DFT results

| compound | symmetry | system | method | remark | result | expt. |
|---|---|---|---|---|---|---|
| LaNi2Ge2 | I4/mmm | - | DFT (PBE) | - | DOS near EF (about ±0.2 eV) 0.783 states/eV per atom | - |
| cobalt disilicide | - | thin (111)-oriented layer, around 12 angstroms thick, outermost silicon swapped out for copper | DFT (PBEsol) | - | DOS near EF (about ±0.2 eV) 0.457 states/eV per atom | - |
| TiTaGe2Si2 | F222 | (1 1 0)-oriented surface, 6.3 Å thick film | DFT (PBEsol) | - | DOS near EF (about ±0.2 eV) 0.524 states/eV per atom | - |
| TaWO4 | Cmmm | (100) surface, 3.5 Å film | DFT (PBEsol) | - | DOS near EF (about ±0.2 eV) 0.631 states/eV per atom | - |
| tetragonal rutile vanadium(IV) oxide | - | (1 0 0)-oriented surface, 11.4 Å thick film | DFT-LDA | doubtful | DOS near EF (about ±0.2 eV) 0.673 states/eV per atom | - |
| face-centered cubic cobalt metal | - | - | DFT (PBE) | - | DOS near EF (about ±0.2 eV) 1.192 states/eV per atom; Fermi-surface average of vF 3.674 10⁵ m/s; electron spin polarization in an energy window around EF -74.48 %; highest spin moment of any atom 1.642 Bohr magnetons | Co (cubic close-packed (fcc), nanocrystalline, Fm-3m): ordered moment 1.8 μB (film, 21.6 nm, for Co, 300 K, SQUID magnetometry) |
| 1T'-molybdenum(IV) telluride | - | nanosheet, 1L | LDA (VWN) | - | DOS near EF (about ±0.2 eV) 0.267 states/eV per atom | - |
| δ-AuSn | P63/mmc | (11-20)-oriented surface, 4.3 Å thick film | DFT (PBE) | - | DOS near EF (about ±0.2 eV) 0.439 states/eV per atom | - |
| khatyrkite (Al2Cu) | - | - | DFT-LDA | - | DOS near EF (about ±0.2 eV) 0.338 states/eV per atom | - |
| Ag | Fm-3m | (001) surface, 8.2 Å film | DFT (PBE) | - | DOS near EF (about ±0.2 eV) 0.279 states/eV per atom | - |
| platinum palladium silicide (PtPdSi2) | Pmc21 | - | DFT (PBEsol) | - | DOS near EF (about ±0.2 eV) 0.241 states/eV per atom | - |
| ThCd2 intermetallic | P6/mmm | (11-20)-oriented surface, 10.0 Å thick film | DFT (PBEsol) | doubtful | DOS near EF (about ±0.2 eV) 0.989 states/eV per atom | - |